First-principles data

Calculations on potassium bisulfide (KHS) [No. 87] with SCAN0 yield a volume per atom of 20.2 Å³/atom.
Experimentally, unstrained PdP2O6 (Pmna) has a volume of 13.41 Å³/atom (diffraction). Calculations on PdP2O6 [Pmna] (+3% uniaxial strain along [100]) with r²SCAN yield a volume per atom of 13.5 Å³/atom.
Calculations on AgHg2AlS4 [No. 121] with PET-OMat-S+D3(BJ) (machine-learned potential) yield a volume per atom of 23.3 Å³/atom.
With LDA, we obtain for HgIn2Se2 [R-3m] (remark: doubtful: it relaxed to a cell whose proportions differ from the given one's by over 8%) a volume per atom of 27.3 Å³/atom.
Calculations on La3SbBiAs [No. 15] with LDA yield a volume per atom of 31.8 Å³/atom.
Calculations on BaIn4Bi2 [No. 12] with r²SCAN yield a volume per atom of 32.0 Å³/atom.
Calculations on CaLa [No. 164] with PET-OMAD-S (machine-learned potential) yield a volume per atom of 37.5 Å³/atom.
With r2SCAN+SOC, we obtain for In2Ga3As3Sb2 [R3m] a volume per atom of 27.5 Å³/atom.
With PET-OMat-S (machine-learned potential), we obtain for LaY3Sb2Se2 [Pm] a volume per atom of 28.1 Å³/atom.
Calculations on Ti3ZnN2 [P63/mmc] with SG4 yield a volume per atom of 11.7 Å³/atom.
With HISS, we obtain for HfPdAgSn [F-43m] a volume per atom of 18.3 Å³/atom.
With r²SCAN, we obtain for NbMo3 [No. 123] a volume per atom of 16.2 Å³/atom.
With PET-MAD-S 1.6 (machine-learned potential), we obtain for InAl3Sb4 [I4/mmm] a volume per atom of 24.7 Å³/atom.
With vdW-DF2, we obtain for GaAl3As4 [No. 25] a volume per atom of 25.1 Å³/atom.
Calculations on AlBAsSb [No. 25] with GGA-PBEsol yield a volume per atom of 20.5 Å³/atom.
With r²SCAN, we obtain for Be2Ge2P3Sb [No. 5] a volume per atom of 19.2 Å³/atom.
With PET-OMat-S (machine-learned potential), we obtain for MgCd2ZnSe4 [Amm2] a volume per atom of 27.5 Å³/atom.
When unstrained NbRu2Al (Fm-3m) is measured, the volume is 14.43 Å³/atom (diffraction). Calculations on NbRu2Al [No. 225] (+1.6% uniaxial strain parallel to [001]) with rMS-RPBEl yield a volume per atom of 14.7 Å³/atom.
Calculations on HgHf2Ti [No. 123] with LDA yield a volume per atom of 19.1 Å³/atom.
Calculations on LaZnSbN [No. 160] with HSEsol+SOC yield a volume per atom of 22.4 Å³/atom.
With rVV10, we obtain for HfTi2S3Se2Te [Cm] a volume per atom of 23.2 Å³/atom.
With EAM (force field), we obtain for Ti3Mo2 [No. 166] (+2% (0001) biaxial strain) a volume per atom of 17.3 Å³/atom.
Calculations on CaZn2GaAl [F222] with LDA yield a volume per atom of 17.9 Å³/atom.
Calculations on CaPt3P [No. 99] with r²SCAN yield a volume per atom of 17.5 Å³/atom.
With GGA-PBEsol, we obtain for Li7P [No. 225] a volume per atom of 16.1 Å³/atom.
Calculations on Al4PAs3 [No. 160] with GGA-PBEsol yield a volume per atom of 22.3 Å³/atom.
With HSEsol, we obtain for FeGaSn [No. 216] (remark: not the ground state; doubtful) a volume per atom of 16.5 Å³/atom.
With OFR2, we obtain for Mg2ZrRh4Ge [No. 123] a volume per atom of 14.8 Å³/atom.
With GGA-PBEsol, we obtain for La2AgMg [No. 38] a volume per atom of 27.4 Å³/atom.
Calculations on Ag2PbS3 [Cmc21] with r²SCAN yield a volume per atom of 25.5 Å³/atom.
With CHGNet 0.3.0 (machine-learned potential), we obtain for CsKH2I4 [I422] (at 1.5 GPa) a volume per atom of 35.3 Å³/atom.
Experimentally, SnO2 (P42/mnm) has a volume of 11.91 Å³/atom (diffraction). Calculations on tin(IV) oxide (SnO2) [No. 4] with r²SCAN yield a volume per atom of 22.2 Å³/atom.